First-principles data

AgAuTe [C2/m], (001) surface, 22.2 Å film; HSE; vacuum work function 5.12 eV
niobium trisulphide-I, Zr_Nb (site 1 of 2), 1 of 8 replaced; r²SCAN+D3(BJ); calculated largest eigenvalue gap in the neighborhood of the Fermi level 0.222 eV; calculated occupied-unoccupied gap 0.000 eV; vs experiment: undoped NbS3 (P-1): band gap 1.0 eV (photoconduction edge)
In4Sn3O12 [P1, triclinic], Mg_In (site 3 of 4), 1 of 8 replaced; r²SCAN+D3(BJ); net magnetic moment of the simulation cell (spin only) 1 Bohr magnetons; largest local magnetic moment (spin contribution) 0.436 Bohr magnetons
weissbergite (thallium antimony disulfide) [P-1, triclinic], (100) slab, 8.6 Å thick; r²SCAN+SOC (remark: doubtful: it includes the strain energy of another functional's geometry); E_surf 0.25 J/m^2
Ca2CdO3 [Immm, orthorhombic], (001) slab, 10.0 Å thick; r²SCAN; calculated energy band gap 1.90 eV
TiPtSTe3 [P3m1, trigonal], Pt_Ti[0], 24-atom simulation cell; rVV10; density of states within about 0.4 eV of the Fermi energy 0.532 states/eV per atom; largest local magnetic moment (spin contribution) 0.000 Bohr magnetons
InGaAl2P4 [Amm2], Ti substituting for In, 1 in 4; r²SCAN+rVV10; substitutional energy -0.09 eV
B1 magnesium selenide, Ga_Mg, 1 of 16 replaced; GGA-PBEsol; substitutional energy 2.24 eV
Y3CoNi2 [P4/mmm, tetragonal], Co_Y[0] (next to 8 Ni), 24-atom supercell, referenced to the pure elements; BEEF-vdW (remark: doubtful: it includes the strain energy of another functional's geometry); formation enthalpy 1.82 eV
ZrTiSn2S8 [P2/m], Br substituting for S (next to 2 Sn and 1 Ti), 1 in 16; r²SCAN+D3(BJ); substitutional energy -0.67 eV
AgCuNiSn [Ama2, orthorhombic], (010) slab, 4.5 Å thick; HSE; vacuum work function 4.52 eV
La2NiAl4Ge2 [I4/mmm, tetragonal], (101) slab, 8.3 Å thick; PET-OMat-S (machine-learned potential); E_surf 1.03 J/m^2
Ba2Au5As3 [C222, orthorhombic], Zn_Au (site 4 of 4), 1 of 15 replaced; GGA-PBEsol; density of states within about 0.4 eV of the Fermi energy 0.356 states/eV per atom
Au6GeBi2 [P-3m1, trigonal]; PET-OMat-S (machine-learned potential) (remark: doubtful: it relaxed to a cell whose proportions differ from the given one's by over 8%; without LO-TO splitting); highest optical phonon frequency at Γ 174 cm⁻¹
FeCu8 [I4/mmm, tetragonal], (110) slab, 10.7 Å thick; GGA-PBEsol (remark: not the ground state); E_surf 1.76 J/m^2
HgZn3S3Te [Cm, monoclinic], V_Hg[0], 32-atom simulation cell; PBEsol+D3(BJ) (remark: doubtful); net magnetic moment of the simulation cell (spin only) 0.426 Bohr magnetons; largest local magnetic moment (spin contribution) 0.065 Bohr magnetons
PtSbSe [Pmn2_1, orthorhombic]; r²SCAN; lattice parameter along the a axis 4.077 angstrom; cell length b 5.236 angstrom; lattice constant c 6.358 angstrom; density 9.684 g/cm³; nearest-neighbor distance averaged over all atoms 2.620 angstrom; smallest interatomic separation 2.614 angstrom
UPO4Cl [Cmcm], (001) surface, 3.5 Å film; PBEsol+SOC (remark: doubtful: differences from other cells or methods may come from unequal k-meshes, smearings or other settings); net spin moment 0.23 μ_B/atom
RbSnInCl6 [P312, trigonal], (11-20) slab, 3.5 Å thick; optB88-vdW (remark: doubtful: it includes the strain energy of another functional's geometry); E_surf 0.24 J/m^2
Cs3H2F [Immm], (001) surface, 19.6 Å film; LDA; E_vac − E_VBM 3.16 eV
MgLa2O4 [Cmce, orthorhombic], (110) slab, 12.5 Å thick; r²SCAN; E_vac − E_VBM 4.84 eV
CoNiSi [Pnma, orthorhombic], (110) slab, 8.8 Å thick; r²SCAN; density of states within about 0.2 eV of the Fermi energy 0.442 states/eV per atom; near-EF spin polarization -21.75 %; largest local magnetic moment (spin contribution) 1.568 Bohr magnetons
LiEuO2 [Pnma, orthorhombic], (100) slab, 5.6 Å thick; GGA-PBEsol; density of states within about 0.2 eV of the Fermi energy 1.241 states/eV per atom; near-EF spin polarization 100 %; largest local magnetic moment (spin contribution) 6.012 Bohr magnetons
Hf2TiSe6 [P-31m, trigonal]; rVV10; volume per atom 24.7 Å3/atom